Calculations on TiZr2C2 [Immm] with WC yield a calculated band-gap energy of 0.0 eV.

With HSE12, we obtain for GaHf4S8 [F-43m, cubic] a calculated band-gap energy of 0.0 eV.

With M11-L, we obtain for 211 MAX phase AlCTa2 (P = 15 GPa) a calculated band-gap energy of 0.0 eV. Experiment gives AlCTa2 (211 MAX phase, P63/mmc) at ambient pressure a band gap of 0 eV (a metal, no gap).

With HISS+SOC, we obtain for Pb3S6Te2Zn5 [P3m1, trigonal] (in the Cd3Zn5S6Te2 lattice) a calculated band-gap energy of 1.1 eV.

Calculations on CuPt7 [Fm-3m, cubic] ((001) biaxial strain, ε = +1%) with hybrid DFT (HSE06) yield a calculated band-gap energy of 0.0 eV.

Calculations on CGeSiSn [I212121, orthorhombic] (under uniaxial strain of +2% in the [010] direction) with HSEsol yield a calculated band-gap energy of 1.0 eV.

Calculations on S7Se3TaTi4 [P3m1, trigonal] (in the TaSn4S7Se3 lattice) with HSE06+D3(BJ) yield a calculated band-gap energy of 0.0 eV.

With HSE06+D3, we obtain for BrFeN3O3 [P63mc, hexagonal] (P = 3 GPa) a calculated band-gap energy of 2.3 eV.

Calculations on BeCd4MgSe6 [P3m1, trigonal] with GLLB-SC yield a calculated band-gap energy of 1.9 eV.

With DD-RSH-CAM, we obtain for MoSe2 [P-6m2, hexagonal] (P = 1 GPa) a calculated band-gap energy of 1.8 eV. When MoSe2 (P-6m2) is measured, the optical gap is 1.57 eV (film, 1 layer, 300 K, micro-photoluminescence).

With hybrid DFT (HSE06), we obtain for Hg3HfSe2Br6 [P21/c] (+3.38% shear strain between [100] and [010]) a calculated band-gap energy of 3.1 eV.

With GW (G0W0 from r²SCAN), we obtain for BaMg2O7Si2 [C2/c, monoclinic] (under uniaxial strain of +2% in the [100] direction) a calculated band-gap energy of 7.2 eV.